tetragonal PbTm2Se4 [I-42d, No. 122] | r2SCAN+rVV10 | V/N 24.2 Å^3/atom
β-Li$_3$Sb | DFT-r2SCAN | V/N 17.5 Å^3/atom; vs measured: volume = 17.75 Å³/atom (diffraction)